crystal, symmetry, functional, remark, formation energy from the elements [eV/atom], experimental value
BaLaPd₆Au₄, Immm, MACE-MPA-0 (machine-learned potential), -, -0.54, -
elpasolite Cs₂NaLuCl₆, -, r²SCAN, -, -2.45, "formation enthalpy -2390 kJ/mol (ideal cryolite (elpasolite), cubic, single crystal, 298 K, solution calorimetry with thermochemical cycle)"
Rb₂AcBiS₄, P2/m, r2SCAN+SOC, -, -1.51, -
Ba₂HgP₂, I4/mmm, PET-OMat-S (machine-learned potential), -, -0.81, -
InSnI₂Br, Cm, WC, doubtful: it includes the strain energy of another functional's geometry, -0.68, -
Zr₂NiSn, P2₁/m, vdW-DF-C09, doubtful: it includes the strain energy of another functional's geometry, -0.44, -
HfZrSn₂S₈, Cm, optB88-vdW, doubtful: it includes the strain energy of another functional's geometry, -1.12, -
Mg2ZnO3, Cc, LDA, -, -2.35, -
HfZrS₃Se, Cm, rVV10, -, -1.60, -
Hf₃GaN₂, Immm, vdW-DF3-opt2, doubtful: it includes the strain energy of another functional's geometry, -1.16, -
TiCuZnIn, F-43m, HSE, -, -0.02, -
hafnium(IV) silicate, P2₁/m, HSE, doubtful: it includes the strain energy of another functional's geometry, -3.17, "HfSiO4 (I41/amd): formation enthalpy -2050 kJ/mol (powder, 298 K, drop solution calorimetry)"
Sc₂PdAu, P4/mmm, vdW-DF-cx, -, -0.86, -
TiW₄, R3̄m, HSE, -, -0.07, -
Pb₂H₂O₂ClBr, P3m1, r2SCAN+rVV10, doubtful: it includes the strain energy of another functional's geometry, -1.28, -
Rb₂InGaS₄, P2/m, optPBE-vdW, -, -0.97, -
AuAg, R3̄m, r²SCAN, -, -0.06, "Ag0.5Au0.5 (alloy, Fm-3m): formation enthalpy -0.95 kcal/mol, or -0.0412 eV/atom (solid solution)"
La₃InS, Pm3̄m, r²SCAN, -, -1.12, -
Na₄ZnAsP, R3m, SCAN, doubtful: it includes the strain energy of another functional's geometry, -0.50, -
Ba3STe2, I4/mmm, SCAN, doubtful: it includes the strain energy of another functional's geometry, -2.11, -
Cd₂Mg₃S₃Se₂, R3m, HSE, -, -1.21, -
Sn₂GeS₂Se₄, P3m1, HSE06+D3(BJ), -, -0.38, -
CaGa2Se2Te2, C2, LDA, -, -0.77, -
HfNbSi₂As₂, P4mm, GGA-PBEsol, -, -0.73, -
MgTiPt₂, P4/mmm, LDA, -, -0.93, -
In₂Al₂AsP₃, R3m, GGA-PBEsol, -, -0.34, -
In₂HgTe₂, P2₁/m, r²SCAN, -, -0.27, -
NaInHfF₆, P312, LDA, doubtful: it includes the strain energy of another functional's geometry, -3.22, -
Sc₂IrCo, Fm3̄m, HSE, doubtful: it includes the strain energy of another functional's geometry, -0.92, -
Mg₂Zn₄SeTe₅, P3m1, PET-OMAD-S (machine-learned potential), -, -0.56, -
LaInSe₂, R3m, r²SCAN, -, -1.53, -
K₂CaMgF₆, Fm3̄m, PET-MAD-S 1.6 (machine-learned potential), -, -3.66, -